First-principles data

LiCrS2 (P-3m1) by DFT (PBE) (remark: not the ground state) => volume 15.9 Å³ per atom [experimental value: volume = 15.57 Å³/atom (diffraction)]
Pb6C5Ge (P3m1) by rVV10 => volume 21.8 Å³ per atom
bcc elemental iron, -1.5% (001) biaxial strain by DFT (PBE) => volume 11.2 Å³ per atom [experimental value: unstrained Fe (Im-3m): volume = 11.78 Å³/atom (298 K, diffraction)]
MoGaAs (I4mm), -1.6% (110) biaxial strain by DFT (PBEsol) => volume 14.5 Å³ per atom
ZrTiSe4 (R-3m) by DFT (PBEsol) => volume 20.1 Å³ per atom [experimental value: ZrTiSe4 (P2/m): volume = 23.13 Å³/atom (diffraction)]
WNbVSi6 (P2), ε_[001] = -1.6%, uniaxial by DFT (PBE) => volume 13.6 Å³ per atom
CoTiCu2 (Pmmm) by DFT (PBEsol) => volume 11.9 Å³ per atom
Sr2Sn2As3Cl3 (Cm) by rev-vdW-DF2 => volume 27.7 Å³ per atom
Mo3Ir (Pm-3n) by DFT (PBEsol) => volume 15.0 Å³ per atom
BaAl2Si2O8 (P-3) by SevenNet-l3i5 (machine-learned potential) => volume 15.1 Å³ per atom [experimental value: BaAl2Si2O8 (P21/c): volume = 14.35 Å³/atom (diffraction)]
InB2N2Sb (Cm), at 6 GPa by DFT (PBEsol) => volume 13.7 Å³ per atom
KCaCO3F (P-6m2), -2% (0001) biaxial strain by r2SCAN meta-GGA => volume 13.9 Å³ per atom [experimental value: unstrained KCaCO3F (P-6m2): volume = 14.34 Å³/atom (295 K, diffraction)]